formula, space group, case, theory, remark, result, expt.
rhombohedral FeCo(11-20) slab, R-3m, 3.8 Å thick film, GGA-PBE, -, D(E) averaged from about 0.2 eV below to about 0.2 eV above E_F 1.087 states/eV per atom; spin polarisation near the Fermi level -75.57 %; largest on-site spin moment 2.901 μ_B, -
tetragonal ZnTe, I-4m2, "substitutional Li impurity at the Zn site (Li_Zn), biaxial ε_∥ = +1.5% on (001), 25% Li", GGA-PBEsol, -, lattice parameter a 4.356 angstrom; c-axis lattice parameter 5.925 angstrom; average nearest-neighbor distance at the 4-coordinate dopant site 2.678 angstrom; relative change in volume per atom -0.134 %, -
hexagonal Ca4Sb2Se, P-6m2, -, GGA-PBEsol, -, ΔE_f -1.16 eV/atom, -
trigonal GaInAs2(11-20) slab, P3m1, 8.3 Å thick film, GGA-PBEsol, -, ionization potential 5.14 eV, -
monoclinic Cd4SSe3(010) slab, Cm, 8.5 Å thick film, GGA-PBEsol, -, avg. NN distance r_NN 2.536 angstrom; extent of the slab's atomic coordinates along the surface normal 6.900 angstrom; separation of the closest pair of atoms 2.447 angstrom, -
rhombohedral Zn2SeTe(11-20) slab, R3m, 6.3 Å thick film, HSE06@PBE, -, calculated lowest direct bandgap 2.543 eV, "bulk ZnSe0.5Te0.5 (alloy, F-43m): band gap 2.3 eV"
Ga2AlAsSb2, Imm2, "(010) surface, 8.5 Å film", LAK, -, ionization potential 4.84 eV, -
hexagonal BN, P-6m2, -, LDA, -, atomic volume 8.6 Å³/atom, BN (F-43m): volume 5.91 Å³/atom (diffraction)
orthorhombic VNb2N3, Pmn2_1, -, HSE, -, calculated band-gap energy 0.00 eV, -
face-centered cubic Cu, -, -, SCAN, -, atomic volume 11.3 Å³/atom, volume 11.81 Å³/atom (diffraction)
beta-Si3N4, P6_3/m, "substitutional C impurity at the N site (C_N) (site 1 of 2), substituted fraction x = 1/16", GGA-PBEsol, -, lattice parameter a 7.690 angstrom; c-axis lattice parameter 2.906 angstrom; average nearest-neighbor distance at the 3-coordinate dopant site 1.815 angstrom; relative change in volume per atom 1.432 %, -
monoclinic GaAlInSc3N6, Cm, -, BLYP, doubtful: it includes the strain energy of another functional's geometry, enthalpy of mixing ΔH_mix from the Cm end members Sc3InAl2N6 and Sc3InGa2N6 1.729 meV/atom, -